DFT results

CoVTi<sub>4</sub> [No. 123] was studied in HSEsol, where its volume equals 14.4 Å³ per atom.
When K2Se (Fm-3m) is measured, the volume is 37.69 Å³/atom (diffraction). K<sub>2</sub>Se [No. 62] was studied in GGA-PBEsol, where its volume equals 33.2 Å³ per atom.
Within GGA-PBEsol, CsBrF<sub>2</sub> [No. 58] (at 6 GPa) is found to have a volume of 20.0 Å³ per atom.
Mo<sub>2</sub>LaSi<sub>2</sub>C [No. 123] was studied in BEEF-vdW, where its volume equals 16.5 Å³ per atom.
Cd<sub>4</sub>MgTe<sub>5</sub> [No. 119] (-3% isotropic strain within the (001) plane) was studied in PET-OMat-S (machine-learned potential), where its volume equals 35.2 Å³ per atom.
Within PET-OMat-S (machine-learned potential), AlGaS<sub>3</sub> [No. 9] is found to have a volume of 22.8 Å³ per atom.
Ga<sub>2</sub>Al<sub>3</sub>Sb<sub>2</sub>As<sub>3</sub> [No. 8] was studied in PET-OMAD-S (machine-learned potential), where its volume equals 25.0 Å³ per atom.
As measured, unstrained In2S3 (R-3c) has a volume of 21.83 Å³/atom (diffraction). Within r²SCAN, In<sub>2</sub>S<sub>3</sub> [No. 12] (+1% isotropic strain within the (001) plane) is found to have a volume of 23.6 Å³ per atom.